Calculated properties

Within rev-vdW-DF2, the body-centered cubic columbium (111) surface (7.6 Å thick film) (remark: doubtful: it includes the strain energy of another functional's geometry) is found to have an E_surf of 2.67 J/m². When Nb (Im-3m) is measured, the mean surface energy is 2.1 J/m² (high temperature, near melting point).
Within r2SCAN, a neutral O vacancy (site 3 of 5) in KLi4NbO5 in P-1 (44-atom cell, from the pure elements) is found to have a formation energy of 6.82 eV.
Within rSCAN, Mg substituting for Li in ferroelectric LiTaO3 in R3c (1 in 8) is found to have a computed largest Eg near the Fermi energy of 4.105 eV and a computed highest occupied to lowest unoccupied eigenvalue gap of 0.000 eV. In the lab, undoped LiTaO3 (R3c) shows a band gap of 4.8 eV (powder, UV-vis diffuse reflectance).
The (010) surface of PtPdSi2 in Pmc21 (18.0 Å film) was studied in RPBE, where its electron work function equals 4.45 eV.
Within PBE, neutral aluminum on the indium site (site 1 of 5) in In5AlP6 in Pm (calculated in a cell of 24 atoms) is found to have a mean outward relaxation of the nearest neighbours around the defect of -0.132 Å and a largest atomic shift in the host crystal of 0.154 Å.
P substituting for As in SrNi2As2 in I4/mmm (under +3% of biaxial strain in the (001) plane (on the ordered crystal's own axes), 10% P) was studied in PBE, where its D(E) averaged from about 0.4 eV below to about 0.4 eV above EF equals 0.580 states/eV per atom.
Al2NP in P3m1 was studied in PET-OMat-S (machine-learned potential), where its volume equals 15.2 Å³ per atom.
Within MACE-MPA-0 (machine-learned potential), Cs3BrI2 in Cmmm is found to have a modulus of rigidity (Hill average) of 5.72 GPa and an E_VRH of 14.49 GPa.
V substituting for W (next to 6 S) in W2S3Se in P3m1 (25% V) was studied in PBE+D3(BJ) (remark: doubtful: the moment doesn't fit the electron count, so bands are partly filled on this k-mesh), where its net μ_spin per cell equals 0.766 Bohr magnetons and its largest atomic spin magnetic moment equals 0.708 Bohr magnetons.
ordered Mg5Al0.5In1.5 in Cm was studied in r2SCAN, where its D(E) averaged from about 0.4 eV below to about 0.4 eV above EF equals 0.342 states/eV per atom.
TaW2C3 in P-6m2 was studied in PET-OMat-S (machine-learned potential), where its single-crystal elastic constant C44 equals 204.7 GPa, its Hill-averaged Poisson ratio equals 0.235, its longitudinal wave speed cL in a polycrystal equals 6.545 km s⁻¹, its transverse sound velocity vt of the polycrystalline aggregate equals 3.852 km s⁻¹ and its elastic Debye temperature θD equals 573.6 K.
Ba2HfO4 in I4/mmm was studied in SevenNet-l3i5+D3(BJ) (machine-learned potential), where its volume equals 16.8 Å³ per atom.
the ZB indium monophosphide (110) surface (12.5 Å thick film) was studied in vdW-DF2, where its VBM depth below vacuum equals 5.38 eV. In the lab, it shows an ionisation energy of 5.68 eV (single crystal, (110) face, photoelectric threshold).
Ti2Zn3Rh3 in Fmmm was studied in PET-OMAD-S (machine-learned potential), where its bulk modulus B0 equals 174 GPa.
Within r2SCAN, a neutral Mg vacancy (next to 2 Ca and 10 Mg) in CaMg14Nb in P-6m2 (48-atom cell) is found to have a D(E) averaged from about 0.4 eV below to about 0.4 eV above EF of 0.536 states/eV per atom.
the WC-type niobium(III) nitride (11-20) surface (5.9 Å thick film) was studied in LDA (remark: doubtful: it includes the strain energy of another functional's geometry), where its E_surf equals 3.42 J/m².
Within vdW-DF, a bromine-on-sulfur substitution (site 3 of 3) in NbWS3Se in P3m1 (8.33% Br-doped) is found to have a D(E) averaged from about 0.4 eV below to about 0.4 eV above EF of 0.473 states/eV per atom.
As substituting for Se in 2H-WSe2 in P63/mmc (under +4.5% of biaxial strain in the (0001) plane, 1 in 16) was studied in LDA (remark: doubtful: it includes the strain energy of another functional's geometry), where its substitutional energy equals 1.38 eV.
Within PBEsol, Ga2AlBP4 in Pm is found to have a bulk modulus B0 of 96 GPa.
Within PBEsol, the (11-20) surface of HfZr in P-6m2 (7.9 Å film) (remark: doubtful) is found to have a D(E) averaged from about 0.2 eV below to about 0.2 eV above EF of 0.943 states/eV per atom.
Within PBE, ordered In0.5Al0.25Ga0.25P in Cm is found to have a transverse sound velocity vt of the polycrystalline aggregate of 3.126 km s⁻¹ and an elastic Debye temperature θD of 361.4 K.
Within r2SCAN, GaAlSb2 in P3m1 is found to have a computed band gap of 0.51 eV.
Within SevenNet-l3i5 (machine-learned potential), Sn7S2Se5 in C2/m is found to have a formation energy from the elements of -0.42 eV per atom.
Within PBEsol+U, a manganese-on-zinc substitution (site 1 of 2) in ordered Mg0.4Cd0.2Zn0.4O in R3m (16.7% Mn-doped) is found to have a net μ_spin per cell of 4.967 Bohr magnetons and a largest atomic spin magnetic moment of 4.606 Bohr magnetons.
A sheet of PtS2 in P-3m1 (3 layers) was studied in LDA, where its conduction band minimum below the vacuum level equals 5.04 eV.
AgSbBr4 in P2/m was studied in PBE+D3(BJ), where its electron band mass equals 0.65 m0.
Within PBE, ordered CdSe0.25S0.5Te0.25 in Pm is found to have a density ρ of 5.084 g/cm3, a mean nearest-neighbour distance of 2.621 Å, a unit cell dimension a of 7.548 Å, a cell parameter along the b axis of 4.364 Å, a unit-cell parameter c of 7.569 Å and a conventional-cell β of 109.3 deg.
YAlSc8N10 in Cmmm was studied in revPBE (remark: doubtful: it includes the strain energy of another functional's geometry), where its formation energy from the elements equals -1.80 eV per atom.
the MoTi (110) surface in Pm-3m (11.1 Å thick film) was studied in WC (remark: doubtful: it includes the strain energy of another functional's geometry), where its E_surf equals 2.42 J/m².
the cubic cadmium difluoride (110) surface (9.7 Å thick film) was studied in PET-OMAD-S (machine-learned potential), where its E_surf equals 0.61 J/m².
Within MACE-MPA-0 (machine-learned potential), ScCdInO4 in R3m is found to have a bulk modulus B0 of 128 GPa.
The (110) surface of SrZn2Ag in P4/mmm (9.7 Å film) was studied in r2SCAN, where its electron work function equals 2.93 eV.